First-principles data

r2SCAN meta-GGA run on Al4 Pt4 Sr3 [I-42m], zinc replacing aluminum, 1 in 12 finished: near-Fermi-level density of states (DOS, window half-width ≈ 0.4 eV) = 0.421 states/eV per atom
HSE06 hybrid DFT run on In1 Sr1 Zn2 [R3m] (remark: doubtful: it includes the strain energy of another functional's geometry) finished: E_form = -0.24 eV/atom
DFT (PBEsol) run on Ag1 Sr4 [I4/m] (remark: without LO-TO splitting) finished: maximum zone-center phonon frequency (no LO-TO splitting) = 112 cm-1
DFT (PBEsol) run on Ti3Pt3Ge2Si [Imm2] (remark: doubtful) finished: conduction-band effective mass = 0.53 m_e
optB86b-vdW run on Cd3 Zr1 [Pm-3m], (111) facet, 15.0 Å film finished: work function = 4.04 eV
r2SCAN meta-GGA run on paramontroseite VO2, phosphorus replacing vanadium, 1 in 8 finished: unit-cell parameter a = 9.241 angstrom, b-axis lattice constant = 2.839 angstrom, c lattice constant = 4.726 angstrom, average nearest-neighbor distance at the 6-coordinate dopant site = 1.725 angstrom, ΔV/V (per-atom volumes) = -2.095 %
HSE06 hybrid DFT run on TiVO3 [P21/m] finished: maximum local spin moment = 0.296 Bohr magnetons
DFT-LDA run on Ag2 Cl1 F2 [Fddd], (001) facet, 9.5 Å film finished: work function = 6.72 eV
HSE06 hybrid DFT run on Pd3 Ti1 Zn2 [P4/mmm], (110) facet, 8.1 Å film finished: work function = 4.16 eV
rMS-RPBEl run on B3 Re1 U1 [P63/mmc], scandium replacing uranium, 1 in 12 (remark: doubtful: it includes the strain energy of another functional's geometry) finished: energy of substitution = 0.19 eV
DFT (PBEsol) run on Cr2 N6 Nb1 Ti3 [P3m1], neutral vacancy on the titanium sublattice (site 3 of 3), 48-atom cell finished: near-Fermi-level density of states (DOS, window half-width ≈ 0.4 eV) = 0.445 states/eV per atom, spin polarisation in the vicinity of the Fermi level = 11.15 %, total spin magnetic moment of the cell = 16.73 Bohr magnetons, maximum local spin moment = 2.052 Bohr magnetons
HSE06 hybrid DFT run on ZnBF5 [C2/c], Bi substituting for Zn, 1 in 4 finished: computed largest energy gap near the Fermi level = 4.235 eV, computed HOMO-LUMO energy gap ΔEHL = 2.428 eV, total spin magnetic moment of the cell = 1 Bohr magnetons
HSE03 run on Mo4 V1 [C2/m], (001) facet, 5.3 Å film finished: computed bandgap energy = 0.00 eV
optPBE-vdW run on Cd5 Hg1 S3 Se2 Te1 [Cm] (remark: doubtful: it includes the strain energy of another functional's geometry) finished: E_form = -0.52 eV/atom
PET-OMAD-S (machine-learned potential) run on Mg1 Pt1 Zr2 [P4mm] finished: cell volume per atom = 19.5 Å3/atom
BEEF-vdW run on S3 Ti1 V1 [P21/m], (100) facet, 11.4 Å film finished: near-Fermi-level density of states (DOS, window half-width ≈ 0.2 eV) = 0.553 states/eV per atom, spin polarisation in the vicinity of the Fermi level = 11.86 %, maximum local spin moment = 1.343 Bohr magnetons
HSEsol run on Al1 Ca1 Ga2 Pd4 [R-3m], (10-10) facet, 5.0 Å film finished: work function = 3.99 eV
PET-OMAD-S (machine-learned potential) run on D019 WIr3 [P63/mmc], (0001) surface, 6.6 Å film finished: surface energy per unit area = 2.84 J/m2
MACE-MPA-0 (machine-learned potential) run on C2 La3 N3 Rh2 [I4/mmm], oxygen replacing carbon, 1 in 10 finished: energy of substitution = -0.66 eV
DFT (PBEsol) run on Ge6 S3 Se1 Te2 [Pm] finished: unit-cell parameter a = 6.934 angstrom, b-axis lattice constant = 3.923 angstrom, c lattice constant = 9.778 angstrom
HSE06 hybrid DFT run on Sr6SiGeN6 [R3] (remark: doubtful: it includes the strain energy of another functional's geometry) finished: E_mix (ref. Sr3GeN3 and Sr3SiN3, both R-3) = -6.957 meV/atom
DFT-LDA run on Ba2SrTi3O9 [Cmm2], neutral Ba vacancy, 30-atom cell finished: computed largest energy gap near the Fermi level = 1.982 eV, computed HOMO-LUMO energy gap ΔEHL = 0.000 eV
r2SCAN meta-GGA run on hcp Ba [P63/mmc], (0001) surface, 3.6 Å film finished: computed bandgap energy = 0.00 eV [experimental value: bulk Ba (Im-3m): band gap = 0 eV (a metal, no gap)]
PET-OMAD-S (machine-learned potential) run on Cl2 Nb3 S16 Te6 W9 [P3], close pair (remark: doubtful: it includes the strain energy of another functional's geometry) finished: defect–defect interaction energy (negative if attractive) = 0.316 eV
r2SCAN meta-GGA run on Al2 Ru3 Ta1 [P4/mmm], zirconium replacing tantalum, 1 in 4 finished: near-Fermi-level density of states (DOS, window half-width ≈ 0.4 eV) = 0.423 states/eV per atom
r2SCAN meta-GGA run on Cu2 K1 Na1 Te2 [P-3m1] finished: conduction-band effective mass = 0.14 m_e
HSE12s run on O8 W2 Zr1, arsenic replacing oxygen (1-fold site) in a sheet, 1 in 24 (remark: doubtful) finished: computed largest energy gap near the Fermi level = 1.486 eV
PET-OMat-S (machine-learned potential) run on Ge1 Sb1 Sc1 Te4 [Cm], neutral copper in an interstitial position, 42-atom cell, from the pure elements finished: ΔEf = -0.08 eV
DFT (PBEsol) run on Al1 O6 Sc1 Y2 [P21/c] (remark: without LO-TO splitting) finished: maximum zone-center phonon frequency (no LO-TO splitting) = 682 cm-1
optB88-vdW run on Co4InSe8 [F-43m], Bi substituting for In, 1 in 4 (remark: doubtful: it includes the strain energy of another functional's geometry) finished: energy of substitution = 1.22 eV
r²SCAN+D4 run on Ca3 In1 N3 [P63/m], neutral hydrogen in an interstitial position, 28-atom cell finished: total spin magnetic moment of the cell = 0.938 Bohr magnetons, maximum local spin moment = 0.049 Bohr magnetons
PBEsol+D3(BJ) run on In1 S3 Si1, 2D form finished: computed bandgap energy = 1.90 eV